First-principles data

| crystal | symmetry | system | method | remark | result | experiment |
|---|---|---|---|---|---|---|
| MgZnSe$_{2}$ | P3m1, trigonal | +0.8% biaxial strain in the (0001) plane | GGA-PBE | - | lattice strain Δd/d$_{0}$ of the (0001) planes -0.579 % | - |
| IrSb3 | Im-3 | -2.4% uniaxial strain along [111], other dimensions held | SevenNet-0 (machine-learned potential) | - | total energy per atom referenced to zero strain 5.899 meV atom⁻¹; σ (uniaxial, tension positive) -3.088 GPa | - |
| C15 YFe2 | Fd-3m | -3% biaxial strain in the (111) plane | GGA-PBE | - | unit-cell edge length a 7.191 Å; density 7.181 g/cm^3; average nearest-neighbor distance ⟨d$_{NN}$⟩ 2.657 Å; shortest center-to-vertex distance in the Y coordination polyhedron 2.934 Å; maximum first-shell bond length around yttrium 3.186 Å; lattice strain Δd/d$_{0}$ of the (111) planes 2.492 % | unstrained YFe2 (C15 cubic Laves phase, Fd-3m): a = 7.357 Å (300 K, powder XRD) |
| Ta$_{3}$Nb$_{2}$P$_{5}$ | Cm, monoclinic | - | MACE-MPA-0 (machine-learned potential) | - | V/N 15.5 Å³ per atom | - |
| TaMo | Cmmm | - | r²SCAN | - | density of states within about 0.2 eV of the Fermi energy 0.691 states/eV per atom; mean Fermi speed 6.818 10⁵ m/s | - |
| BaSnO$_{3}$ (barium stannate) | Imma, orthorhombic | - | GGA-PBE | doubtful | reciprocal of the direction-averaged inverse hole effective mass 1.097 m0 | - |
| ThB$_{12}$ (thorium dodecaboride) | Fm$\bar{3}$m, cubic | at 2.5 GPa | vdW-DF-cx | - | density of states within about 0.4 eV of the Fermi energy 0.129 states/eV per atom | - |
| Ta2B | I4/mcm | - | GGA-PBEsol | - | V/N 13.4 Å³ per atom | volume = 13.56 Å³/atom (diffraction) |
| PbSrTi2O6 | P4/mmm | on the lattice of BaSrTi2O6 | GGA-PBEsol | - | theoretical bandgap energy 1.52 eV | Pb0.5Sr0.5TiO3 (alloy): optical gap = 3.55 eV (film) |
| CoAg$_{2}$Cu | Pmm2, orthorhombic | - | GGA-PBEsol | - | maximum first-shell bond length around cobalt 2.789 Å | - |
| Co3NiTi2 | Amm2 | - | EAM (force field) | - | V/N 13.1 Å³ per atom | - |
| B2 YAu | Pm-3m | - | GGA-PBE | - | density of states within about 0.2 eV of the Fermi energy 0.603 states/eV per atom; mean Fermi speed 6.001 10⁵ m/s; Voigt–Reuss–Hill shear modulus 32.61 GPa; VRH Young's modulus 86.78 GPa; elastic tensor component C$_{11}$ 127.0 GPa; elastic tensor component C$_{12}$ 64.44 GPa | - |
| TiMoS$_{3}$ | P2$_{1}$/m, monoclinic | -2.25% biaxial strain in the (001) plane | GGA-PBEsol | - | V/N 15.6 Å³ per atom | - |
| h-BN | P63/mmc | at 0.5 GPa | LDA (VWN) | - | theoretical minimum direct band gap 3.336 eV | BN (hexagonal (h-BN), P63/mmc): smallest direct gap = 6.4 eV (film, 300 K, photocurrent spectroscopy) |
| Nb$_{2}$CGe | R$\bar{3}$m, rhombohedral | - | SevenNet-0 (machine-learned potential) | - | Voigt–Reuss–Hill shear modulus 53.62 GPa; VRH Young's modulus 146.8 GPa; elastic tensor component C$_{11}$ 254.5 GPa; elastic tensor component C$_{12}$ 146.4 GPa; elastic tensor component C$_{13}$ 154.9 GPa; elastic tensor component C$_{33}$ 250.9 GPa | - |
| SnSSe | - | sheet, +2.25% uniaxial strain in its plane, at right angles to a shortest lattice vector | rev-vdW-DF2 | - | ionization potential (IP) 6.31 eV | - |